Computed values

LaCuSi (space group P63/mmc); PBE; energy of formation: -0.59 eV per atom
TiWMoAl (space group F-43m); r2SCAN; energy of formation: -0.16 eV per atom
Ag3Sn (space group Pm-3m, #221); r2SCAN (remark: doubtful: it includes the strain energy of another functional's geometry); energy of formation: 0.05 eV per atom [experimental value: Ag3Sn (Pmmn): formation enthalpy -16.8 kJ/mol, or -0.0435 eV/atom (298 K)]
ZrWSi2 (space group P-6m2, #187); optB88-vdW (remark: doubtful: it includes the strain energy of another functional's geometry); energy of formation: -0.15 eV per atom
BaCu2O2 (space group I4/mmm); MACE-MPA-0 (machine-learned potential); energy of formation: -1.05 eV per atom
TaRhCo2 (space group P4/mmm, #123); PBE (remark: doubtful: it includes the strain energy of another functional's geometry); energy of formation: -0.33 eV per atom
BeZnSTe (space group R3m, #160); r2SCAN; energy of formation: -0.59 eV per atom
ZrTi3N4 (space group Pm-3m, #221); r2SCAN; energy of formation: -1.88 eV per atom
VNbN2 (space group P-6m2, #187); PET-OMat-S (machine-learned potential); energy of formation: -1.12 eV per atom
YPd2In (space group Fm-3m, #225); r2SCAN (remark: doubtful: it includes the strain energy of another functional's geometry); energy of formation: -0.87 eV per atom
NaIn2 (space group P6_3/mmc, #194); LDA; energy of formation: -0.16 eV per atom
L12 ScPd3 (space group Pm-3m); LDA+SOC; energy of formation: -0.88 eV per atom
Sc4Cu3Au (space group Im-3m, #229); rSCAN (remark: doubtful: it includes the strain energy of another functional's geometry); energy of formation: -0.43 eV per atom
Hf4CN3 (space group Pm-3m, #221); PET-OMAD-S (machine-learned potential); energy of formation: -1.76 eV per atom
GaCuS2 (space group P3m1, #156); PBEsol; energy of formation: -0.44 eV per atom
beta-HgS (space group F-43m); PET-OMAD-S (machine-learned potential); energy of formation: -0.19 eV per atom [experimental value: formation enthalpy -53.6 kJ/mol (black, cubic)]
LaRh2B2C (space group I4/mmm, #139); r2SCAN; energy of formation: -0.69 eV per atom
BN (space group F-43m); r2SCAN (remark: doubtful: it includes the strain energy of another functional's geometry); energy of formation: -1.32 eV per atom [experimental value: formation enthalpy -266.1 kJ/mol (cubic (c-BN), 298 K)]
IrAgCu2 (space group I-4m2, #119); r2SCAN; energy of formation: 0.32 eV per atom
WNbC (space group R3m); r2SCAN; energy of formation: -0.25 eV per atom
GaAlSb2 (space group I-42d, #122); LDA (remark: doubtful: it includes the strain energy of another functional's geometry); energy of formation: -0.13 eV per atom
TaNb2C3 (space group P-3m1, #164); r2SCAN; energy of formation: -0.71 eV per atom
BAl2PAs2 (space group P3m1, #156); PET-OMat-S (machine-learned potential); energy of formation: -0.21 eV per atom
tetragonal SrC2 (space group I4/mmm, #139); PBE; energy of formation: -0.06 eV per atom [experimental value: formation enthalpy -84.5 kJ/mol (tetragonal, 298 K)]
NbMoCN (space group P3m1, #156); r2SCAN; energy of formation: -0.50 eV per atom
γ-TiAl (space group P4/mmm, #123); PBEsol; energy of formation: -0.41 eV per atom [experimental value: formation enthalpy -0.377 eV per atom]
Nb3ZrN4 (space group P-6m2); SevenNet-0 (machine-learned potential); energy of formation: -1.18 eV per atom
TaSiC2 (space group P-4m2, #115); r2SCAN (remark: doubtful: it includes the strain energy of another functional's geometry); energy of formation: -0.06 eV per atom
W5Nb3 (space group R32); AM05; energy of formation: 0.08 eV per atom
LaAuGe (space group P6_3mc, #186); PBEsol; energy of formation: -0.90 eV per atom
YRu2Si2 (space group I4/mmm, #139); PBEsol; energy of formation: -0.93 eV per atom
L12 AuPd3; PET-OMAD-S (machine-learned potential); energy of formation: -0.05 eV per atom